PBEsol gives intermetallic LaZr2Ni in No. 123 an elastic stiffness c13 of 55.46 GPa, an elastic stiffness c33 of 103.1 GPa, an elastic stiffness c44 of 28.05 GPa, a Drude plasma energy ħω_p averaged over directions of 4.151 eV, an ω_p (basal plane) of 4.065 eV and an intraband plasma energy for polarisation parallel to the c axis of 4.318 eV.

PBEsol predicts that intermetallic Ru2RhAl in No. 10 has a bulk modulus of 265 GPa.

HSE06 predicts that molybdenum diarsenide in No. 12 (ε_[001] = +3%, uniaxial) has a calculated E_gap of 0.00 eV. As measured, unstrained MoAs2 (C2/m) has a band gap of 0 eV (a metal, no gap).

SevenNet-l3i5 (machine-learned potential) predicts that intermetallic Au2Pd2In in No. 12 has a bulk modulus of 126 GPa.

PBEsol+D3(BJ) gives 3R-copper indium oxide (remark: without LO-TO splitting) a highest optical phonon frequency at Γ of 672 cm⁻¹. In the lab, CuInO2 (R-3m) shows a highest zone-centre phonon of 678 cm⁻¹ (3-layer polytype, powder, Raman).

PET-MAD-S 1.6 (machine-learned potential) gives Mg2GaSn in I4/mmm a V/N of 20.8 Å3/atom.

BEEF-vdW predicts that FrBe2BO3F2 in R32 has a hole eff. mass (directional harmonic avg.) of 2.618 m_e, a G_Hill of 33.77 GPa, a modulus of elasticity (Hill average) of 83.86 GPa, an elastic stiffness c11 of 178.5 GPa and an elastic stiffness c12 of 48.54 GPa.

PBEsol predicts that Li2AgBiBr6 (lithium silver bismuth bromide) in No. 146 (+1% (0001) biaxial strain) has a strain-induced change in total energy of 0.644 meV per atom and a mean biaxial stress (tension positive) of 0.385 GPa.

r2SCAN predicts that Mg3SnTe4 in P4/mmm (remark: without LO-TO splitting) has a highest optical phonon frequency at Γ of 206 cm⁻¹.

HSE06 predicts that Zr3AlC (zirconium aluminum carbide) in No. 221 has an enthalpy of formation of -0.64 eV atom⁻¹.

r2SCAN gives Hg2SSe in Pmm2 a volumetric mass density of 7.662 g/cc, a mean nearest-neighbour distance of 2.608 Å, an a-axis length of 4.283 Å, a b of 4.283 Å, a lattice constant c of 18.15 Å and a ⟨d⟩ from the Hg site to its 4 NNs of 2.623 Å.

HISS gives CaGeN in P4/nmm a DOS within ~0.2 eV of E_F of 0.139 states/eV per atom.

PBEsol gives MgB2C2 in No. 58 an enthalpy of formation of -0.15 eV atom⁻¹.

sX-LDA predicts that La2Zn2PSbO2 in P4mm has a calculated E_gap of 0.69 eV.

r2SCAN+D3(BJ) predicts that IrSnSe4 (iridium tin selenide) in No. 12 (+0.8% (100) biaxial strain) has an a-axis length of 11.46 Å, a b of 3.743 Å, a lattice constant c of 6.700 Å, a volumetric mass density of 7.426 g/cc, a mean nearest-neighbour distance of 2.525 Å and a distance from tin to the closest atom in its first coordination shell of 2.712 Å.

r2SCAN gives HfLi2 in P6/mmm a basal-plane resistivity due to electron-phonon scattering at 300 K of 43.02 uOhm cm, a phonon resistivity ρ_ph parallel to c at T = 300 K of 22.82 uOhm cm, an electron-phonon coupling strength λ of 0.592 and a mean free path l_e of conduction electrons at 300 K of 5.838 nm.